Calculated properties

formula & space group & system & theory & remark & result & measured \\
\hline
CO2 & C2221 & - & HSE06 & - & calculated band gap 9.2 eV & - \\
CoCu6Al7 & P2/m & +0.75% biaxial strain in the (001) plane & HSE06 & doubtful: the k-mesh, or the interpolation on it, may be too coarse & density of states within about 0.4 eV of the Fermi level 0.186 states/eV per atom & - \\
CuNi2Sn & #225 & - & LDA & - & volume 12 Å³/atom & volume = 13.05 Å³/atom (diffraction) \\
Hf2MoCd & P4/mmm & - & WC & - & calculated band gap 0.0 eV & - \\
Ag3AuTi4Zr4 & #107 & - & r2SCAN & - & density 7.804 g/cm³; mean distance to the nearest neighbour 2.843 Å; lattice constant a 4.960 Å; lattice constant c 18.63 Å; mean distance from the Au site to its 14 nearest neighbours 3.117 Å & - \\
H2KO3PSe & #8 & - & r2SCAN & - & density 2.783 g/cm³; mean distance to the nearest neighbour 1.525 Å; lattice constant a 6.539 Å; lattice constant b 6.362 Å; lattice constant c 6.054 Å; β of the conventional cell 109.4 ° & - \\
Mg4ZnHgAs4 & P3m1 & -3% uniaxial strain along [0001] & LDA & - & volume 20 Å³/atom & - \\
rock-salt LaP & Fm-3m & - & LDA & - & calculated band gap 0.0 eV & - \\
Ba4SnBr10 & I4/m & - & r2SCAN & - & calculated smallest direct gap 3.948 eV & - \\
O6SnSr2Ti & #123 & - & rigid-ion Morse (force field) & - & volume 13 Å³/atom & - \\
Cd3O8P2 & #2 & - & r2SCAN & - & volume 13 Å³/atom & Cd3O8P2 (Cmce): volume = 12.59 Å³/atom (diffraction) \\
C8H6O4 & #2 & P = 2 GPa & r2SCAN+D3(BJ) & - & lowest optical phonon at the zone centre (negative if imaginary) 82.18 cm⁻¹ & - \\
1T-NbS2 & #164 & P = 1 GPa & LDA & - & volume 18 Å³/atom & - \\
monoclinic O3W & #14 & +1% equibiaxial strain in (010) & PBEsol & - & energy relative to the unstrained cell 1.429 meV/atom; mean in-plane stress, positive in tension 1.612 GPa & - \\
GeH3Cl & Cmc21 & at 4 GPa & r2SCAN+D3(BJ) & doubtful & hole mass (harmonic mean over directions) 0.961 m_e & - \\
Zn7Cu & Fmmm & -1.5% biaxial strain in the (010) plane & r2SCAN & doubtful & energy relative to the unstrained cell 2.324 meV/atom & - \\
BiCaCoLa2 & #74 & - & PBEsol & - & volume 28 Å³/atom & - \\
IrRu7 & #139 & cell parameters taken from Fe7Ir & r2SCAN & - & calculated band gap 0.0 eV & - \\
In9Mn3Y & #12 & - & SevenNet-0 (machine-learned potential) & - & volume 22 Å³/atom & - \\
Ti5WMn4 & P4/mmm & at 8 GPa & HSE06 & - & calculated band gap 0.0 eV & - \\
BiSbSc2Se6 & #8 & - & rVV10 & - & mean electron effective mass 0.42 m_e & - \\
Nb7Si & #139 & - & LAK & - & density of states within about 0.2 eV of the Fermi level 1.121 states/eV per atom & - \\
Sc3Pd2Al4 & P-6 & - & rMS-RPBEl & - & formation energy -0.8 eV/atom & - \\
BaZnIn & C2/m & - & r2SCAN & - & shortest distance from In to another atom 2.923 Å & - \\